Calculated properties

* trigonal Sr₃Al₃Ge₂TaO₁₄ (P321): PBEsol minimum optical phonon frequency ω_min at the Γ point (imaginary modes negative) 66.23 1/cm, ⟨ε∞⟩ 3.432, static refractive index n(0) averaged over directions 1.853, birefringence Δn (ne − no) 0.045
* tetragonal Zr₄NO (I4₁md): MACE-MPA-0 (machine-learned potential) minimum optical phonon frequency ω_min at the Γ point (imaginary modes negative) 45.55 1/cm
* orthorhombic Pb₂ZrTiO₆ (Pmm2), -0.75% biaxial strain in the (001) plane: PBEsol minimum optical phonon frequency ω_min at the Γ point (imaginary modes negative) 44.00 1/cm, ⟨ε∞⟩ 6.499, static refractive index n(0) averaged over directions 2.549 [lab value: PbZr0.5Ti0.5O3 (alloy, P4mm): refractive index = 2.54 (film, ellipsometry at 633 nm); PbZr0.5Ti0.5O3 (perovskite, P4mm): electronic permittivity = 5.64 (film, spectroscopic ellipsometry)]
* monoclinic CAsF₅N₂OTe₂ (P2₁/c): rVV10 minimum optical phonon frequency ω_min at the Γ point (imaginary modes negative) 11.32 1/cm
* C6H5IN2 (P-1): PET-MAD-S 1.6+D3(BJ) (machine-learned potential) minimum optical phonon frequency ω_min at the Γ point (imaginary modes negative) 52.93 1/cm
* tetragonal Pt₅InGe (P4/mmm): MACE-MPA-0 (machine-learned potential) minimum optical phonon frequency ω_min at the Γ point (imaginary modes negative) 61.53 1/cm
* orthorhombic Mn₄NbPtC₂ (Immm): MACE-MPA-0 (machine-learned potential) minimum optical phonon frequency ω_min at the Γ point (imaginary modes negative) 39.88 1/cm
* Na2InAlSe4 (I-4): AM05 minimum optical phonon frequency ω_min at the Γ point (imaginary modes negative) 55.01 1/cm
* tetragonal VIr₄Pd₃ (I4/mmm): PET-OMat-S (machine-learned potential) minimum optical phonon frequency ω_min at the Γ point (imaginary modes negative) 87.47 1/cm
* Ba4TaNbO9 (P3c1): MACE-MPA-0 (machine-learned potential) minimum optical phonon frequency ω_min at the Γ point (imaginary modes negative) 32.09 1/cm
* tetragonal GeSi₇ (I4̄2m): PBEsol minimum optical phonon frequency ω_min at the Γ point (imaginary modes negative) 120.0 1/cm
* tetragonal CaMoS₄ (I4₁/a): PET-MAD-S 1.6 (machine-learned potential) minimum optical phonon frequency ω_min at the Γ point (imaginary modes negative) 57.95 1/cm
* trigonal CdHg₅S₅Se (P3m1): PET-OMAD-S (machine-learned potential) minimum optical phonon frequency ω_min at the Γ point (imaginary modes negative) 15.92 1/cm
* tetragonal NiCo₃ (P4/nmm): EAM (force field) minimum optical phonon frequency ω_min at the Γ point (imaginary modes negative) 78.97 1/cm
* hexagonal MnAl₆Ga₂ (P6̄2m): PBEsol minimum optical phonon frequency ω_min at the Γ point (imaginary modes negative) 83.37 1/cm
* triclinic In₄Hf₂PbO₁₂ (P1): PET-MAD-S 1.6 (machine-learned potential) minimum optical phonon frequency ω_min at the Γ point (imaginary modes negative) 86.81 1/cm
* orthorhombic Hf₃MoC₃N (Amm2): PET-MAD-S 1.6 (machine-learned potential) minimum optical phonon frequency ω_min at the Γ point (imaginary modes negative) 94.68 1/cm
* rhombohedral Ba₂PtNi₃ (R3̄m): HSE06 minimum optical phonon frequency ω_min at the Γ point (imaginary modes negative) 62.16 1/cm
* triclinic C₂₈H₂₄N₂O₄S₄ (P1̄), at 1.5 GPa: rVV10 (remark: doubtful: the cell isn't fully relaxed) minimum optical phonon frequency ω_min at the Γ point (imaginary modes negative) 54.22 1/cm
* triclinic Zn₃SnHg₂S₆ (P1): MACE-MPA-0 (machine-learned potential) minimum optical phonon frequency ω_min at the Γ point (imaginary modes negative) 30.71 1/cm
* CsCl-type AgCd, +1.5% biaxial strain in the (001) plane: PET-OMat-S (machine-learned potential) minimum optical phonon frequency ω_min at the Γ point (imaginary modes negative) 116.3 1/cm
* Sr2FeCrSe6 (Fm-3m): PET-OMat-S (machine-learned potential) minimum optical phonon frequency ω_min at the Γ point (imaginary modes negative) -119.3 1/cm
* cubic Rh₇Zn (Fm3̄m): PBEsol minimum optical phonon frequency ω_min at the Γ point (imaginary modes negative) 116.6 1/cm
* cubic LiSrHfNbO₆ (F4̄3m): PBEsol minimum optical phonon frequency ω_min at the Γ point (imaginary modes negative) -203.7 1/cm, ⟨ε∞⟩ 4.981, static refractive index n(0) averaged over directions 2.232, birefringence Δn (ne − no) 0.000
* hexagonal PtNi₁₅ (P6̄m2): EAM (force field) minimum optical phonon frequency ω_min at the Γ point (imaginary modes negative) 81.00 1/cm
* hexagonal Hf₄Si₂AsS (P6̄m2): MACE-MPA-0 (machine-learned potential) minimum optical phonon frequency ω_min at the Γ point (imaginary modes negative) 64.50 1/cm
* monoclinic LaHf₅N₄ (C2/m): PET-OMat-S (machine-learned potential) minimum optical phonon frequency ω_min at the Γ point (imaginary modes negative) 92.13 1/cm
* tetragonal VTa₈ (I4/mmm): PET-OMat-S (machine-learned potential) minimum optical phonon frequency ω_min at the Γ point (imaginary modes negative) 71.76 1/cm
* Cu4CdHgSn2Se4Te4 (Amm2): PET-OMat-S (machine-learned potential) minimum optical phonon frequency ω_min at the Γ point (imaginary modes negative) 29.09 1/cm
* monoclinic Sr₂HfSbO₆ (P2₁/c): MACE-MPA-0 (machine-learned potential) minimum optical phonon frequency ω_min at the Γ point (imaginary modes negative) -54.87 1/cm
* As₂Se₃, 2D slab, -1.2% biaxial strain in its plane: PBEsol minimum optical phonon frequency ω_min at the Γ point (imaginary modes negative) 47.70 1/cm
* Ti5Mo4Ni (P4/mmm): PET-OMat-S (machine-learned potential) minimum optical phonon frequency ω_min at the Γ point (imaginary modes negative) 23.73 1/cm